Computed values

InGaN2 (P-4m2), C substituting for N (next to 4 In), 1 in 16 / HSE06 / calculated largest Eg near the Fermi energy: 0.948 eV / calculated highest occupied to lowest unoccupied eigenvalue gap: 0.000 eV; vs experimental value: In0.5Ga0.5N (alloy, wurtzite, P63mc): band gap = 1.75 eV (film, 295 K, optical absorption)
Mo3W5N8 (C2/m) / BEEF-vdW / density of states N(E) averaged over approximately EF ± 0.4 eV: 0.367 states/eV per atom
orthorhombic niobium carbide (Amm2) / SOGGA / atomic volume: 11.2 A^3/atom; vs experimental value: NbC (Fm-3m): volume = 11.16 Å³/atom (diffraction)
thiodithiazyl dichloride, Br_S center (site 3 of 3) in a sheet, 1/15 substitution / PBEsol (remark: doubtful) / electron affinity: 5.04 eV
hexagonal La2Rh3Ge (P63/mmc), Vac_Ge⁰ center, pure-element reservoirs, 36-atom supercell / SevenNet-0 (machine-learned potential) / formation enthalpy: 2.90 eV
hexagonal ScZnIn(10-10) surface (P-62m), 6.6 Å thick film / PBEsol / γ_surf: 1.31 J m⁻²
tetragonal RhNi4 (I4/mmm) / r2SCAN (remark: doubtful) / shear modulus (VRH average): 109.2 GPa / VRH-averaged elastic modulus E: 281.5 GPa / elastic stiffness coefficient c11: 382.9 GPa / elastic stiffness coefficient c12: 114.0 GPa / elastic stiffness coefficient c13: 177.1 GPa / elastic stiffness coefficient c33: 295.2 GPa
TaW3S7Te (P3m1), neutral S vacancy (site 7 of 7), 36-atom cell, from the pure elements / r²SCAN+SOC (remark: doubtful: it includes the strain energy of another functional's geometry) / formation enthalpy: 2.83 eV
Sr3Ga2As4 (C2/m) / HSE06 / density of states N(E) averaged over approximately EF ± 0.4 eV: 0.029 states/eV per atom
rhombohedral ordered Hf0.5Zr0.5Cu3(11-20) surface (R-3), 7.4 Å thick film / PBEsol / work function φ: 4.80 eV
Mg2Co3Ga, (10-10) film, about 8 Å thick (on the ordered crystal's own axes), with Fe for the outermost Co / r2SCAN / magnetic moment: 0.85 Bohr magnetons per atom
MgRh4NiIn2 (P4/mmm), neutral Rh vacancy, 32-atom cell, from the pure elements / r2SCAN / formation enthalpy: 1.10 eV